DFT results

Compound	Symmetry	System	Method	Remark	Volume per atom [Å^3/atom]	experiment
C10H12P2O4	P-1	-	rVV10	-	10.4	-
Ti₂ZnMg₃Si₂O₁₂	No. 1	-	SevenNet-l3i5+D3(BJ) (machine-learned potential)	-	11.0	-
CsAgSe	Cmcm	-	HSE06	-	41.4	-
C26H16O2	P21/c	-	HSE06+D3(BJ)	doubtful: the cell isn't fully relaxed	9.8	volume = 10.26 Å³/atom (296 K, diffraction)
double perovskite strontium aluminum niobate	-	-	HSE06	-	11.7	-
PbRhIrSc₃	No. 139	I4/mmm order with 80% unlike pairs	GGA-PBEsol	-	18.8	-
Pt3NiS8	R-3m	+2.4% biaxial strain in the (10-10) plane	r²SCAN+D3(BJ)	-	19.8	-
TeO3	R-3c	-	SevenNet-l3i5 (machine-learned potential)	-	12.1	volume = 11.27 Å³/atom (diffraction)